At the PBE+D4 level, a free-standing 2D crystal of InTe (lattice parameters set to InSe values) shows an ionization potential (IP) of 4.42 eV.

At the PBEsol level, CCo₂OPb [Fmmm] shows a D(E) averaged from about 0.2 eV below to about 0.2 eV above EF of 0.505 states/eV per atom, a spin polarization near the Fermi level of -0.45 % and a maximum site-projected spin moment of 0.056 μ_B.

According to LDA, monoclinic Cr3Se4 [C2/m] (-1% uniaxial strain along [010]) has a D(E) averaged from about 0.2 eV below to about 0.2 eV above EF of 0.419 states/eV per atom, a spin polarization near the Fermi level of 16.08 %, a maximum site-projected spin moment of 3.341 μ_B, an energy difference ΔE with respect to the unstrained lattice of 0.614 meV per atom and an axial stress under uniaxial loading (tensile positive) of -1.099 GPa. Measurements on unstrained Cr3Se4 (C2/m) find an ordered moment of 4 μB (for Cr, 4.2 K, Cr I site).

According to PBEsol, β-MnO2 [P42/mnm] has a D(E) averaged from about 0.2 eV below to about 0.2 eV above EF of 0.229 states/eV per atom and a maximum site-projected spin moment of 2.425 μ_B. In the lab, it shows an ordered moment of 2.34 μB (rutile, for Mn, neutron scattering).

According to SevenNet-l3i5 (machine-learned potential), GePt₂Si [Pmn2₁] (under biaxial strain of +1% in the (010) plane) has a volume per atom of 16.3 Å³ per atom.

According to PBEsol, NRu₄ [Pm-3m] (lattice parameters set to Fe₄N values) has a D(E) averaged from about 0.2 eV below to about 0.2 eV above EF of 0.723 states/eV per atom.

According to HSE06, Al₅As₂P₃ [I-4m2] has a computed band-gap energy of 2.16 eV.

According to r2SCAN, CoFe₂Mn [Imm2] has a D(E) averaged from about 0.2 eV below to about 0.2 eV above EF of 0.698 states/eV per atom, a mean Fermi velocity ⟨vF⟩ of 3.357 10⁵ m/s, a spin polarization near the Fermi level of -40.55 % and a maximum site-projected spin moment of 3.107 μ_B.

According to r2SCAN, Ba₂O₉SrTi₃ [Cmmm] (at 10 GPa) has an effective mass of electrons of 0.60 mₑ.

At the PBE level, rhombohedral FLaO [R-3m] shows a volume per atom of 16.2 Å³ per atom. When it is measured, the volume is 15.96 Å³/atom (diffraction).

According to r2SCAN, HfNbTi2O8 [Pmmm] has a volume per atom of 11.3 Å³ per atom.

According to LDA, CdZnS2 [P-4m2] has a volume per atom of 21.4 Å³ per atom.

At the PBEsol level, Ni₃O₄Zn [R-3m] (under biaxial strain of -2% in the (0001) plane) shows a net spin moment of 0.00 μB/atom.

At the vdW-DF level, Mg2CaHgO4 [R3m] (at 5 GPa) shows a harmonic mean of the directional hole effective masses of 1.564 mₑ.

According to MACE-MPA-0 (machine-learned potential), As₄Mg₃Y₂ [P-43m] has a polycrystalline longitudinal sound velocity of 4.465 km s⁻¹, an aggregate shear-wave velocity VS of 1.936 km s⁻¹ and an elastic-constant Debye temperature TD of 210.7 K.

According to WC, NiSeTe [P3m1] (-1% strain applied along the [0001] axis) has a D(E) averaged from about 0.2 eV below to about 0.2 eV above EF of 0.478 states/eV per atom and a mean Fermi velocity ⟨vF⟩ of 5.542 10⁵ m/s.

At the PBEsol level, Ga₆NbTa [P4/mmm] (under biaxial strain of +3% in the (001) plane, other dimensions fixed) shows a computed band-gap energy of 0.00 eV.

At the HSE06@PBE level, a sheet of BiSbTe3 (+1.5% biaxial strain in its plane) shows a computed band-gap energy of 1.08 eV.

At the PBE level, AsNb₂P [Imm2] (+5.4% shear deformation between [100] and [010]) shows a ⟨dNN⟩ of 2.529 Å, a shortest center-to-vertex distance in the P coordination polyhedron of 2.513 Å and a longest P bond length in the first coordination shell of 2.635 Å.

At the RPBE level, GeSb₂Se₄ [I-4m2] (remark: without LO-TO splitting) shows a highest phonon wavenumber at q = 0 (without LO–TO splitting) of 129 1/cm.

At the LAK level, GaInN₂ [P3m1] shows a computed band-gap energy of 0.87 eV. In experiments on In0.5Ga0.5N (alloy, wurtzite, P63mc), the band gap is 1.75 eV (film, 295 K, optical absorption).

At the PBEsol level, As₂BeCe₂Te [P-6m2] shows a formation enthalpy of -0.61 eV atom⁻¹.

At the SCAN level, AlN₇Sc₃Y₃ [R3m] (remark: doubtful: it includes the strain energy of another functional's geometry) shows a formation enthalpy of -1.93 eV atom⁻¹.

According to vdW-DF-cx, Mg2TiGeO6 [R3] has a computed band-gap energy of 3.13 eV.